Simulation summary

monoclinic Mg₃ZnO₄ (space group C2/m, no. 12), (001) in-plane biaxial strain of -3.6% by DFT (PBEsol) → calculated smallest direct gap 3.853 eV
trigonal magnesium germanium nitride (space group P3m1, no. 156), (0001) in-plane biaxial strain of +1% by GW (G0W0 from PBE) → calculated smallest direct gap 1.120 eV [experimental value: MgGeN2 (Pna21): band gap 4.28 eV (film, optical transmittance)]